First-principles data

wurtzite CdS [P63mc] by r2SCAN meta-GGA -> lattice thermal conductivity along a at 300 K by the Boltzmann equation in r2SCAN 12.95 W/(m K), lattice thermal conductivity along b at 300 K by the Boltzmann equation in r2SCAN 12.95 W/(m K), lattice thermal conductivity along c at 300 K by the Boltzmann equation in r2SCAN 14.09 W/(m K), free path beyond which half of the heat is carried at 300 K by the Boltzmann equation in r2SCAN 130.1 nm, mean lattice thermal conductivity with one isotope of each element at 300 K by the Boltzmann equation in r2SCAN 13.93 W/(m K), share of the heat-carrying phonons' scattering that is by four-phonon collisions at 300 K by the Boltzmann equation in r2SCAN 34.3 %; vs measured: thermal conductivity 14 W/(m K) (greenockite, in the basal plane), thermal conductivity 20 W/(m K) (wurtzite, along c)
CuPt-ordered Ga2AsP by r2SCAN meta-GGA -> lattice thermal conductivity along a at 300 K by the Boltzmann equation in r2SCAN 43.44 W/(m K), lattice thermal conductivity along b at 300 K by the Boltzmann equation in r2SCAN 43.44 W/(m K), lattice thermal conductivity along c at 300 K by the Boltzmann equation in r2SCAN 39.32 W/(m K), free path beyond which half of the heat is carried at 300 K by the Boltzmann equation in r2SCAN 343.2 nm, mean lattice thermal conductivity with one isotope of each element at 300 K by the Boltzmann equation in r2SCAN 43.27 W/(m K), share of the heat-carrying phonons' scattering that is by four-phonon collisions at 300 K by the Boltzmann equation in r2SCAN 8.0 %; vs measured: GaP0.5As0.5 (alloy, F-43m): thermal conductivity 0.14 W/(cm K), or 14 W/(m K) (polycrystal, 273 K, Te-, Se- or Si-doped, n = 2-4e18 cm-3)
Cs2MnTe2 [Ibam] by r2SCAN+rVV10 (remark: without scattering by spins) -> lattice thermal conductivity along a at 300 K by the Boltzmann equation in r2SCAN 0.55 W/(m K), lattice thermal conductivity along b at 300 K by the Boltzmann equation in r2SCAN 0.45 W/(m K), lattice thermal conductivity along c at 300 K by the Boltzmann equation in r2SCAN 1.14 W/(m K), mean lattice thermal conductivity with one isotope of each element at 300 K by the Boltzmann equation in r2SCAN 0.71 W/(m K), lattice thermal conductivity in its best direction at 300 K by the Boltzmann equation in r2SCAN 1.14 W/(m K)
CdInAlS4 (cadmium indium aluminum sulfide) [I-4] by r2SCAN+rVV10 -> lattice thermal conductivity along a at 300 K by the Boltzmann equation in r2SCAN 5.83 W/(m K), lattice thermal conductivity along b at 300 K by the Boltzmann equation in r2SCAN 5.83 W/(m K), lattice thermal conductivity along c at 300 K by the Boltzmann equation in r2SCAN 6.69 W/(m K), free path beyond which half of the heat is carried at 300 K by the Boltzmann equation in r2SCAN 122.3 nm, mean lattice thermal conductivity with one isotope of each element at 300 K by the Boltzmann equation in r2SCAN 6.20 W/(m K), share of the heat-carrying phonons' scattering that is by four-phonon collisions at 300 K by the Boltzmann equation in r2SCAN 12.7 %
Ba3CeS7 (barium cerium sulfide) [Imm2] by r2SCAN+rVV10 -> lattice thermal conductivity along a at 300 K by the Boltzmann equation in r2SCAN 2.67 W/(m K), lattice thermal conductivity along b at 300 K by the Boltzmann equation in r2SCAN 2.45 W/(m K), lattice thermal conductivity along c at 300 K by the Boltzmann equation in r2SCAN 1.87 W/(m K), free path beyond which half of the heat is carried at 300 K by the Boltzmann equation in r2SCAN 36.5 nm, mean lattice thermal conductivity with one isotope of each element at 300 K by the Boltzmann equation in r2SCAN 2.34 W/(m K), share of the heat-carrying phonons' scattering that is by four-phonon collisions at 300 K by the Boltzmann equation in r2SCAN 6.3 %
Cs-Au-Sn compound Cs3AuSn4 [Pmmn] by r2SCAN meta-GGA -> lattice thermal conductivity along a at 300 K by the Boltzmann equation in r2SCAN 0.28 W/(m K), lattice thermal conductivity along b at 300 K by the Boltzmann equation in r2SCAN 0.24 W/(m K), lattice thermal conductivity along c at 300 K by the Boltzmann equation in r2SCAN 0.61 W/(m K), free path beyond which half of the heat is carried at 300 K by the Boltzmann equation in r2SCAN 13.1 nm, mean lattice thermal conductivity with one isotope of each element at 300 K by the Boltzmann equation in r2SCAN 0.38 W/(m K), share of the heat-carrying phonons' scattering that is by four-phonon collisions at 300 K by the Boltzmann equation in r2SCAN 16.6 %
TiSi2O6 [C2/c] by r2SCAN meta-GGA -> lattice thermal conductivity along a at 300 K by the Boltzmann equation in r2SCAN 8.90 W/(m K), lattice thermal conductivity along b at 300 K by the Boltzmann equation in r2SCAN 9.07 W/(m K), lattice thermal conductivity along c at 300 K by the Boltzmann equation in r2SCAN 13.90 W/(m K), free path beyond which half of the heat is carried at 300 K by the Boltzmann equation in r2SCAN 31.7 nm, mean lattice thermal conductivity with one isotope of each element at 300 K by the Boltzmann equation in r2SCAN 10.67 W/(m K), share of the heat-carrying phonons' scattering that is by four-phonon collisions at 300 K by the Boltzmann equation in r2SCAN 11.9 %
GaAl3N4 (gallium aluminum nitride) [Pm] by r2SCAN meta-GGA -> lattice thermal conductivity along a at 300 K by the Boltzmann equation in r2SCAN 123.14 W/(m K), lattice thermal conductivity along b at 300 K by the Boltzmann equation in r2SCAN 174.80 W/(m K), lattice thermal conductivity along c at 300 K by the Boltzmann equation in r2SCAN 130.66 W/(m K), free path beyond which half of the heat is carried at 300 K by the Boltzmann equation in r2SCAN 517.1 nm, mean lattice thermal conductivity with one isotope of each element at 300 K by the Boltzmann equation in r2SCAN 148.45 W/(m K), share of the heat-carrying phonons' scattering that is by four-phonon collisions at 300 K by the Boltzmann equation in r2SCAN 2.0 %
CsSmO2 (cesium samarium oxide) [P63/mmc] by r2SCAN meta-GGA -> lattice thermal conductivity along a at 300 K by the Boltzmann equation in r2SCAN 7.05 W/(m K), lattice thermal conductivity along b at 300 K by the Boltzmann equation in r2SCAN 7.05 W/(m K), lattice thermal conductivity along c at 300 K by the Boltzmann equation in r2SCAN 4.11 W/(m K), free path beyond which half of the heat is carried at 300 K by the Boltzmann equation in r2SCAN 20.0 nm, mean lattice thermal conductivity with one isotope of each element at 300 K by the Boltzmann equation in r2SCAN 6.14 W/(m K), share of the heat-carrying phonons' scattering that is by four-phonon collisions at 300 K by the Boltzmann equation in r2SCAN 10.4 %
Cd2ZnTe3 (cadmium zinc telluride) [Cc] by r2SCAN+rVV10 -> lattice thermal conductivity along a at 300 K by the Boltzmann equation in r2SCAN 4.12 W/(m K), lattice thermal conductivity along b at 300 K by the Boltzmann equation in r2SCAN 3.81 W/(m K), lattice thermal conductivity along c at 300 K by the Boltzmann equation in r2SCAN 4.23 W/(m K), free path beyond which half of the heat is carried at 300 K by the Boltzmann equation in r2SCAN 150.9 nm, mean lattice thermal conductivity with one isotope of each element at 300 K by the Boltzmann equation in r2SCAN 4.08 W/(m K), share of the heat-carrying phonons' scattering that is by four-phonon collisions at 300 K by the Boltzmann equation in r2SCAN 22.1 %
Cu3GaTe4 (copper gallium telluride) [Pmn21] by r2SCAN+rVV10 (remark: without scattering by electrons; metallic, and in good metals electrons carry most of the heat; the lattice part leaves out scattering by electrons, so may be too high) -> lattice thermal conductivity along a at 300 K by the Boltzmann equation in r2SCAN 8.30 W/(m K), lattice thermal conductivity along b at 300 K by the Boltzmann equation in r2SCAN 8.66 W/(m K), lattice thermal conductivity along c at 300 K by the Boltzmann equation in r2SCAN 11.80 W/(m K), mean lattice thermal conductivity with one isotope of each element at 300 K by the Boltzmann equation in r2SCAN 9.77 W/(m K), lattice thermal conductivity in its best direction at 300 K by the Boltzmann equation in r2SCAN 11.80 W/(m K)
stannite Cu2CdSiTe4 [I-42m] by r2SCAN meta-GGA -> lattice thermal conductivity along a at 300 K by the Boltzmann equation in r2SCAN 5.32 W/(m K), lattice thermal conductivity along b at 300 K by the Boltzmann equation in r2SCAN 5.32 W/(m K), lattice thermal conductivity along c at 300 K by the Boltzmann equation in r2SCAN 4.11 W/(m K), free path beyond which half of the heat is carried at 300 K by the Boltzmann equation in r2SCAN 117.2 nm, mean lattice thermal conductivity with one isotope of each element at 300 K by the Boltzmann equation in r2SCAN 5.00 W/(m K), share of the heat-carrying phonons' scattering that is by four-phonon collisions at 300 K by the Boltzmann equation in r2SCAN 17.0 %
ZnTe (zinc telluride) by r2SCAN meta-GGA -> lattice thermal conductivity along a at 300 K by the Boltzmann equation in r2SCAN 19.12 W/(m K), lattice thermal conductivity along b at 300 K by the Boltzmann equation in r2SCAN 19.12 W/(m K), lattice thermal conductivity along c at 300 K by the Boltzmann equation in r2SCAN 19.12 W/(m K), free path beyond which half of the heat is carried at 300 K by the Boltzmann equation in r2SCAN 461.8 nm, mean lattice thermal conductivity with one isotope of each element at 300 K by the Boltzmann equation in r2SCAN 19.95 W/(m K), share of the heat-carrying phonons' scattering that is by four-phonon collisions at 300 K by the Boltzmann equation in r2SCAN 23.0 %; vs measured: thermal conductivity 18 W/(m K) (300 K), thermal conductivity 0.18 W/(cm K), or 18 W/(m K) (cubic, 300 K)
LaScTeO6 [P-31c] by r2SCAN meta-GGA -> lattice thermal conductivity along a at 300 K by the Boltzmann equation in r2SCAN 6.16 W/(m K), lattice thermal conductivity along b at 300 K by the Boltzmann equation in r2SCAN 6.16 W/(m K), lattice thermal conductivity along c at 300 K by the Boltzmann equation in r2SCAN 5.15 W/(m K), free path beyond which half of the heat is carried at 300 K by the Boltzmann equation in r2SCAN 20.5 nm, mean lattice thermal conductivity with one isotope of each element at 300 K by the Boltzmann equation in r2SCAN 5.84 W/(m K), share of the heat-carrying phonons' scattering that is by four-phonon collisions at 300 K by the Boltzmann equation in r2SCAN 4.2 %
Cu2MgSiSe2S2 [C2] by r2SCAN meta-GGA -> lattice thermal conductivity along a at 300 K by the Boltzmann equation in r2SCAN 4.54 W/(m K), lattice thermal conductivity along b at 300 K by the Boltzmann equation in r2SCAN 4.50 W/(m K), lattice thermal conductivity along c at 300 K by the Boltzmann equation in r2SCAN 4.76 W/(m K), free path beyond which half of the heat is carried at 300 K by the Boltzmann equation in r2SCAN 133.8 nm, mean lattice thermal conductivity with one isotope of each element at 300 K by the Boltzmann equation in r2SCAN 4.53 W/(m K), share of the heat-carrying phonons' scattering that is by four-phonon collisions at 300 K by the Boltzmann equation in r2SCAN 12.3 %
Cu2InAlSeS3 [P1] by r2SCAN meta-GGA -> lattice thermal conductivity along a at 300 K by the Boltzmann equation in r2SCAN 5.80 W/(m K), lattice thermal conductivity along b at 300 K by the Boltzmann equation in r2SCAN 5.54 W/(m K), lattice thermal conductivity along c at 300 K by the Boltzmann equation in r2SCAN 5.60 W/(m K), free path beyond which half of the heat is carried at 300 K by the Boltzmann equation in r2SCAN 170.7 nm, mean lattice thermal conductivity with one isotope of each element at 300 K by the Boltzmann equation in r2SCAN 5.67 W/(m K), share of the heat-carrying phonons' scattering that is by four-phonon collisions at 300 K by the Boltzmann equation in r2SCAN 12.7 %